Calculated properties

At the DFT-PBEsol level, CuAg3In2 in P2/m (remark: doubtful: it relaxed to a cell whose proportions differ from the given one's by over 8%) shows an electron-phonon resistivity at 300 K of 7.4 uOhm cm.
According to PBEsol+SOC, Ba2PtSe in P4/mmm has a calculated smallest direct gap of 0.994 eV.
According to DFT-r2SCAN, Au3In2Sn in R32 has a unit cell dimension a of 6.431 angstrom, a c lattice constant of 11.33 angstrom, a density of 11.53 g/cm3 and an average nearest-neighbour interatomic distance of 2.835 angstrom.
At the r²SCAN+rVV10 level, barium carbonate in R3m ((0001) plane strained biaxially by +0.5%) (remark: doubtful: it relaxed to a cell whose proportions differ from the given one's by over 8%) shows a cell volume per atom of 14.3 Å³ per atom. Experiment gives unstrained BaCO3 (Pnma) a volume of 15.19 Å³/atom (diffraction).
According to DFT-r2SCAN, Hg5S2Se3 in R3m has a lowest zone-centre optic mode frequency (negative when imaginary) of 16.22 cm⁻¹.
According to DFT-PBEsol, Li2SnGeBr6 in R3 has a static relative permittivity of 21.6.
According to DFT-PBEsol, Cd3Zn2Se4Te in Cm (at 6 gigapascals) has a calculated smallest direct gap of 0.742 eV.
According to DFT-HSE06, MgRuPdIn in F-43m (-0.8% biaxial strain in the (111) plane) has a lowest zone-centre optic mode frequency (negative when imaginary) of 164.4 cm⁻¹.
At the B3LYP level, KCoO2 in P4/nmm ((001) plane strained biaxially by -1%) (remark: not the ground state) shows a cell volume per atom of 14.7 Å³ per atom. Experiment gives unstrained KCoO2 (P4/nmm) a volume of 14.36 Å³/atom (diffraction).
According to DFT-PBEsol, Zr4BN3 in Pm-3m has a bulk modulus B of 241 GPa.
At the LDA (VWN) level, NbNiGe in I4/mmm shows a DOS within ~0.2 eV of E_F of 0.707 states/eV per atom.
At the DFT (LDA) level, Na2AsF5 in I4mm shows an effective mass of electrons of 1.00 mₑ.